Simulation summary

At the DFT (LDA) level, orthorhombic MoIrSiGe [#25] (P = 6 GPa) shows an average DOS within approximately ±0.4 eV of the Fermi level of 0.528 states/eV per atom.
Experiment gives Pt (Fm-3m) a shear modulus of 64.1 GPa, a Young's modulus of 171 GPa (face-centered cubic), a C11 of 346.7 GPa (single crystal, 300 K) and a C12 of 251 GPa (fcc). According to DFT-PBE, platinum has a density of states at the Fermi level of 1.873 states/eV per atom, an average v_F of 4.288 10⁵ m/s, a Voigt–Reuss–Hill shear modulus of 66.51 GPa, an aggregate Young's modulus Y (VRH) of 183.6 GPa, an elastic constant C11 of 323.0 GPa and an elastic constant C12 of 222.7 GPa.
At the revTPSS level, trigonal ordered WSe0.25Te1.75 [#156] (ε = -3% along [1-100], all other strain components zero) (remark: doubtful) shows a harmonic mean of the directional hole effective masses of 0.623 m_0.
At the PET-OMAD-S (machine-learned potential) level, trigonal Sc3Si2Cl [#164] shows an E_f of -0.91 eV per atom.
At the DFT (LDA) level, orthorhombic tantalum(V) nitride [#44] ((001)-plane biaxial strain: +3%, cell clamped out of plane) shows a harmonic mean of the directional hole effective masses of 1.197 m_0, a total energy per atom referenced to zero strain of 36.13 meV per atom and an avg. in-plane stress (+ = tension) of 16.18 GPa.
In experiments on Ga3AlN4 (alloy, P63mc), the band gap is 3.95 eV (film, 106 nm, 300 K, spectroscopic ellipsometry). At the DFT-PBEsol level, Ga3AlN4 [P3m1] shows a calculated VBM–CBM gap of 2.10 eV.
According to GFN1-xTB (tight binding), trigonal ordered W0.5Mo0.5S0.5Se1.5 [#156] (uniaxial strain ε = +0.8% along [11-20]) has a total energy per atom referenced to zero strain of 0.566 meV per atom and a σ (uniaxial, tension positive) of 1.189 GPa.
According to DFT-PBEsol, trigonal LaBiAl2O6 [#164] has a V/N of 13.1 A^3/atom.
At the DFT-PBE level, rhombohedral LiSbTi2S6 [#146] (uniaxial strain ε = -0.75% along [0001]) shows an a-axis lattice constant of 6.294 Å, a c-axis length of 17.70 Å, a D_calc of 3.418 g/cm^3, a ⟨d_NN⟩ of 2.428 Å, a shortest bond length from S to its first coordination sphere of 2.381 Å and a longest S–X distance (X = first-shell neighbor) of 2.753 Å.
At the TPSS level, orthorhombic Fe2CoCu [#65] shows an average DOS within approximately ±0.2 eV of the Fermi level of 0.742 states/eV per atom, an average v_F of 3.262 10⁵ m/s, a near-E_F spin polarization of -42.88 % and a largest local spin magnetic moment μ_spin of 2.528 Bohr magnetons.
According to MACE-MPA-0 (machine-learned potential), cubic NiSnSe [#198] has a compression modulus of 89 GPa.
According to DFT-r2SCAN, polar orthorhombic zirconia (under biaxial strain of -2% in the (001) plane) (remark: doubtful) has an electron band mass of 1.18 m_0.
At the DFT-PBEsol level, rhombohedral Mo3Cr3Si2 [#155] shows an E_f of -0.33 eV per atom.
In experiments on AgCd (Pm-3m), a = 3.332 Å (β' (B2), stable below 210 °C). According to DFT (LDA), CsCl-type AgCd has an a-axis lattice constant of 3.270 Å, a D_calc of 10.46 g/cm^3 and a ⟨d_NN⟩ of 2.832 Å.
At the revPBE+D3(BJ) level, hexagonal lithium bismuthide [#194] shows a V/N of 18.9 A^3/atom.
At the DFT-PBEsol level, rhombohedral Co3Cu3Sn2 [#166] shows a magnetization M of 0.42 μ_B/atom.
At the r2SCAN+rVV10 level, trigonal SiSbBr [#156] (lattice parameters set to SiSbI values) shows an average v_F of 3.435 10⁵ m/s.
Experimentally, unstrained TiO2 (anatase, I41/amd) has a hole mass of 0.8 m_e (298 K). At the DFT-PBE level, cubic titanium dioxide [#227] ((110)-plane biaxial strain: -2.25%, cell clamped out of plane) (remark: doubtful) shows a harmonic mean of the directional hole effective masses of 1.203 m_0.
According to DFT-PBEsol, Cd2Mg3S3Se2 [R3m] has a harmonic mean of the directional hole effective masses of 0.520 m_0.
Experiment gives PtSb2 (geversite, Pa-3) a density of 10.91 g/cm³ (from X-ray cell). At the r2SCAN+D3(BJ) level, trigonal platinum diantimonide [#164] shows a D_calc of 10.46 g/cm^3, a ⟨d_NN⟩ of 2.681 Å, an a-axis lattice constant of 3.926 Å, a c-axis length of 5.220 Å and an average of the 3 shortest interatomic distances from the Sb site of 2.681 Å.
As measured, AuCuZn2 (Fm-3m) has a volume of 14.38 Å³/atom (diffraction). At the DFT-PBEsol level, Heusler AuCuZn2 [Fm-3m] shows a V/N of 13.9 A^3/atom.
According to AM05, Rb2SnF6 [P-3m1] has a calculated VBM–CBM gap of 5.13 eV.
According to MS2, tetragonal LuNi2Si2 [#139] (lattice parameters set to HfNi2Si2 values) has an average DOS within approximately ±0.2 eV of the Fermi level of 0.725 states/eV per atom.
At the PET-OMat-S (machine-learned potential) level, monoclinic CoPt2PdSi4 [#6] (under biaxial strain of +2% in the (100) plane) shows a total energy per atom referenced to zero strain of 8.513 meV per atom and an avg. in-plane stress (+ = tension) of 4.750 GPa.